{"formula": "LaAlB₂O₆", "sg": "R-3", "xc": "HSE06", "theoretical direct band gap [eV]": 7.136}
{"formula": "Cu2ZnSnS4", "sg": "I-4", "case": "+3.6% biaxial strain in the (001) plane, other dimensions held", "xc": "HSE06", "theoretical direct band gap [eV]": 1.262, "E_strained − E_unstrained [meV atom⁻¹]": 22.49, "direction-averaged in-plane stress σ_ip (positive for tension) [GPa]": 4.556}
{"formula": "CsRbPb2STe2", "sg": "Cm", "case": "+5.4% shear strain between [001] and [010]", "xc": "HSE06", "theoretical direct band gap [eV]": 1.727}
{"formula": "Cs2SrMg2S4", "sg": "C2/m", "case": "+1.6% biaxial strain in the (001) plane", "xc": "DD-PBE0", "theoretical direct band gap [eV]": 4.599}
{"formula": "InAl4N5", "sg": "Imm2", "xc": "PBEsol", "theoretical direct band gap [eV]": 2.168, "observed": "Al0.8In0.2N (alloy, P63mc): band gap = 4.44 eV (film, in the basal plane, 300 K, spectroscopic ellipsometry)"}
{"formula": "Mg₃ZnO₄", "sg": "P4/nmm", "case": "(001)-plane biaxial strain: -2.25%, cell clamped out of plane", "xc": "MVS", "theoretical direct band gap [eV]": 5.060}
{"formula": "YAlCO", "sg": "R-3m", "xc": "SOGGA", "theoretical direct band gap [eV]": 1.054}
{"formula": "AgNCO", "sg": "P2₁/m", "case": "under biaxial strain of +2% in the (001) plane", "xc": "HSE06+D3", "theoretical direct band gap [eV]": 4.604}
{"formula": "MgZn₃S₂Te₂", "sg": "C2", "xc": "GW (G₀W₀@r²SCAN)", "theoretical direct band gap [eV]": 2.970}
{"formula": "BaGe₂Br₆", "sg": "C2/m", "xc": "HSE06", "theoretical direct band gap [eV]": 3.372}
{"formula": "NaHf₂N₃", "sg": "P-3m1", "case": "(0001)-plane biaxial strain: +1%, cell clamped out of plane", "xc": "r2SCAN", "theoretical direct band gap [eV]": 2.972}
{"formula": "CaSn₂Se₃", "sg": "P-3m1", "xc": "HSE06", "theoretical direct band gap [eV]": 0.701}
{"formula": "Ag₂ZnPbSe₄", "sg": "I-4", "case": "at the lattice parameters of Ag₂ZnGeSe₄", "xc": "HISS+SOC", "theoretical direct band gap [eV]": 0.568}
{"formula": "magnesium selenide", "sg": "R3m", "case": "uniaxial [1-100] strain of +1.6%", "xc": "HSE06", "theoretical direct band gap [eV]": 3.594, "observed": "unstrained MgSe (zinc blende, F-43m): band gap = 4.05 eV (300 K)"}
{"formula": "Ti₂N₂O", "sg": "I4/mmm", "xc": "r2SCAN", "theoretical direct band gap [eV]": 1.403}
{"formula": "BaSrPb₄Te₆", "sg": "C2/m", "case": "uniaxial strain ∥ [010]: -3.6%, transverse dimensions constant", "xc": "HSE06", "theoretical direct band gap [eV]": 1.743}